DFT results

[MS2] Na7Co2O6 (C2/c): spin moment of Co = 2.43 μB, spin moment of O = 0.24 μB
[DFT (PBE)] perovskite RbCoF₃: spin moment of Co = 2.51 μB [expt.: RbCoF3 (phase not stated): ordered moment 3 μB (for Co, 4.2 K)]
[HSE06+D3] CdCl2-type CoCl₂ (remark: D3 may have made this false): spin moment of Co = 2.68 μB [expt.: ordered moment 3.1 μB (rhombohedral, for Co, neutron diffraction)]
[DFT (LDA)] tetragonal LaCoGe₃ (I4mm, tetragonal): spin moment of Co = 0.00 μB
[rev-vdW-DF2] cubic Co₃O₄ (Fd-3m, cubic): spin moment of Co = 2.09 μB [expt.: ordered moment 3.26 μB (spinel, powder, for Co, 4.2 K, neutron diffraction)]
[DFT (PBE)] B20 CoSi: spin moment of Co = 0.00 μB
[r2SCAN+U] Co2SiO4 (Pnma): spin moment of Co = 2.62 μB [expt.: ordered moment 3.37 μB (olivine, single crystal, for Co, 2.5 K, Co2 site (x,1/4,z), total moment, single-crystal neutron diffraction)]
[DFT (r2SCAN)] hcp Co (P6₃/mmc, hexagonal): spin moment of Co = 1.89 μB [expt.: ordered moment 1.71 μB (powder, for Co)]
[RPBE] Co₃Al₂Si₃O₁₂ garnet: spin moment of Co = 2.58 μB
[DFT (r2SCAN)] full-Heusler Co₂TiSn: spin moment of Co = 1.26 μB [expt.: ordered moment 1.03 μB (for Co, Moment per Co)]
[DFT (PBEsol)] inverse spinel CoFe₂O₄ (Imma, orthorhombic): spin moment of Co = 2.30 μB, spin moment of Fe = 3.37 μB
[PBE0] tetragonal CoTa₂O₆ (P4₂/mnm, tetragonal): spin moment of Co = 2.64 μB
[DFT (r2SCAN)] hexagonal YCo₃B₂ (P6/mmm, hexagonal): spin moment of Co = 0.63 μB
[BEEF-vdW] monoclinic CoPS₃ (C2/m, monoclinic): spin moment of Co = 0.98 μB [expt.: ordered moment 3.5 μB (monoclinic layered, single crystal, for Co, 10 K, single-crystal neutron diffraction)]
[DFT (PBEsol)] stannite-type Cu₂CoSnS₄: spin moment of Co = 1.76 μB
[DFT (r2SCAN)] CoGa2O4 (Imma): spin moment of Co = 2.54 μB
[DFT (PBE)] full-Heusler Co₂FeGe: spin moment of Co = 1.40 μB, spin moment of Fe = 2.86 μB [expt.: ordered moment 2.56 μB (for Fe, 5 K, powder neutron diffraction)]
[PBE+U] rock-salt CoO (Fm-3m, cubic): spin moment of Co = 2.55 μB [expt.: ordered moment 3.8 μB (rock salt, for Co)]
[optB86b-vdW] calcite-type CoCO₃: spin moment of Co = 2.46 μB
[DFT (r2SCAN)] Heusler Co2MnSi (Fm-3m): spin moment of Co = 1.08 μB, spin moment of Mn = 3.08 μB [expt.: ordered moment 0.75 μB (Heusler, for Co), ordered moment 3.57 μB (Heusler, for Mn)]
[DFT (PBE)] orthorhombic CoB (Pnma, orthorhombic): spin moment of Co = 0.00 μB
[LAK] hexagonal LuCo₃B₂ (P6/mmm, hexagonal): spin moment of Co = 0.93 μB
[revPBE+D3] Heusler Co₂TiAl: spin moment of Co = 0.60 μB [expt.: ordered moment 0.35 μB (for Co)]
[r2SCAN+D3] orthorhombic Co₂Si (Pnma, orthorhombic): spin moment of Co = 1.05 μB
[optB86b-vdW] tetragonal Co₂B (I4/mcm, tetragonal): spin moment of Co = 1.01 μB [expt.: ordered moment 0.8 μB (tetragonal CuAl2-type, for Co)]
[optB88-vdW] L21 Co₂VGa: spin moment of Co = 0.92 μB, spin moment of V = 0.22 μB
[DFT (r2SCAN)] rutile CoF₂: spin moment of Co = 2.59 μB [expt.: ordered moment 2.57 μB (rutile, powder, for Co, neutron diffraction)]
[revPBE+D3] alpha-CoI₂ (remark: D3 may have made this false): spin moment of Co = 1.34 μB
[DFT (LDA)] CoPt3 (Pm-3m): spin moment of Co = 1.80 μB, spin moment of Pt = 0.27 μB [expt.: ordered moment 1.64 μB (Cu3Au type, for Co, atomically ordered), ordered moment 0.26 μB (for Pt, polarized neutron diffraction)]
[r2SCAN+D3] cubic CoS₂ (Pa-3, cubic): spin moment of Co = 1.03 μB [expt.: ordered moment 0.9 μB (pyrite, for Co, 2 K)]
[AM05] tetragonal CoSb₂O₆ (P4₂/mnm, tetragonal): spin moment of Co = 2.47 μB [expt.: ordered moment 3.3 μB (powder, for Co, neutron diffraction)]
[rev-vdW-DF2] CdI2-type CoBr₂: spin moment of Co = 2.43 μB [expt.: ordered moment 2.8 μB (for Co, neutron diffraction)]